Simulation summary

We ran DFT-PBE on LaIrSi3 [I4mm, no. 107] and found that its electronic DOS in a window of about ±0.2 eV centered on the Fermi energy is 0.331 states/eV per atom.

When the (10-10) surface of CoNiTe4 [P-3m1] (13.3 Å film) is calculated with DFT (LDA), the electronic DOS in a window of about ±0.2 eV centered on the Fermi energy is 0.610 states/eV per atom.

When Ta2NbC3 [I4/mmm] is calculated with DFT (LDA), the electronic DOS in a window of about ±0.2 eV centered on the Fermi energy is 0.288 states/eV per atom.

We ran DFT (LDA) on half-Heusler NiMnSb [F-43m, no. 216] and found that its electronic DOS in a window of about ±0.2 eV centered on the Fermi energy is 0.242 states/eV per atom, its mean Fermi speed is 8.126 10⁵ m/s, its spin polarization P close to the Fermi level is 96.74 % and its maximum spin magnetic moment on a single atom is 3.898 μB. When it is measured, the ordered moment is 3.85 μB (for Mn, XMCD sum rules).

When an atomically thin sheet of iron(II) chloride (FeCl2) [R-3m, no. 166] (3-layer slab) is calculated with DFT (LDA), the electronic DOS in a window of about ±0.2 eV centered on the Fermi energy is 0.805 states/eV per atom, the spin polarization P close to the Fermi level is -100 % and the maximum spin magnetic moment on a single atom is 3.603 μB.

When the (1 0 0) surface of Pt4Pd [C2/m, no. 12] (film 8.0 angstroms in thickness) is calculated with DFT-PBEsol, the electronic DOS in a window of about ±0.2 eV centered on the Fermi energy is 1.714 states/eV per atom.

We ran DFT-r2SCAN on the (11-20) surface of ScIn3C3 [P-6m2] (9.5 Å film) and found that its electronic DOS in a window of about ±0.2 eV centered on the Fermi energy is 0.372 states/eV per atom.

We ran DFT (LDA) on the (0 1 0) surface of NbW2 [Fmmm, no. 69] (film 9.1 angstroms in thickness) and found that its electronic DOS in a window of about ±0.2 eV centered on the Fermi energy is 0.847 states/eV per atom.